hafnium silicate in F-43m, #216 was studied in mBEEF, where its cell volume per atom equals 23 Å³ per atom. When HfSiO4 (I41/amd) is measured, the volume is 10.73 Å³/atom (diffraction).
TiGeO4 in Pmma, #51 (2:2 superlattice) was studied in rigid-ion Morse (force field), where its cell volume per atom equals 11 Å³ per atom.
AuCuInGaTe4 in I-4 was studied in DFT-HSE06, where its cell volume per atom equals 30 Å³ per atom.
Within DFT-PBEsol, ordered GeS0.2Se0.4Te0.4 in R3m, #160 (biaxially strained by -1% in the (0001) plane) is found to have a cell volume per atom of 23 Å³ per atom.
Within DFT-HSE06, AlAsO4 in I-4 is found to have a cell volume per atom of 17 Å³ per atom. As measured, AlAsO4 (P3121) has a volume of 13.61 Å³/atom (173 K, diffraction).
Within AM05, V2Rh3 in Immm, #71 is found to have a cell volume per atom of 13 Å³ per atom.
Within PET-OMat-S (machine-learned potential), LaLuZrGa2 in I-4m2 (at 8 GPa) is found to have a cell volume per atom of 22 Å³ per atom.
Within DFT-HSE06, YNbO4 in Cmc21 is found to have a cell volume per atom of 13 Å³ per atom. As measured, YNbO4 (C2/c) has a volume of 12.22 Å³/atom (diffraction).